Simulation summary

CsAlO2 (Cmce) | r²SCAN | cell volume per atom 18.6 Å3/atom; vs measured: CsAlO2 (Fd-3m): volume 16.60 Å³/atom (diffraction)
GdIrSn (P-62m) | r2SCAN+rVV10 | cell volume per atom 21.2 Å3/atom
CsK2FeF6 (F-43m) | r2SCAN+U | cell volume per atom 17.8 Å3/atom
ThZr2SbO4 (P4/mmm) | r²SCAN | cell volume per atom 15.5 Å3/atom
Lu4BiO4Br (Cmmm) | r²SCAN | cell volume per atom 18.1 Å3/atom
TlYI4 (P21/c) | r²SCAN | cell volume per atom 45.6 Å3/atom
BaTbCuS3 (Cmcm) | r2SCAN+rVV10 | cell volume per atom 22.9 Å3/atom
CsPbBr2Cl (Pnma) | r2SCAN+rVV10 | cell volume per atom 37.7 Å3/atom
CaMnScO4 (C2) | r2SCAN+U+rVV10 | cell volume per atom 11.2 Å3/atom
Pb2MnTeO6 (C2/m) | r2SCAN+U | cell volume per atom 13.3 Å3/atom
Ba3Ho4O9 (R3) | GGA-PBEsol | cell volume per atom 16.5 Å3/atom; vs measured: volume 16.86 Å³/atom (diffraction)
Rb2CaTiF6 (Fm-3m) | r²SCAN | cell volume per atom 16.4 Å3/atom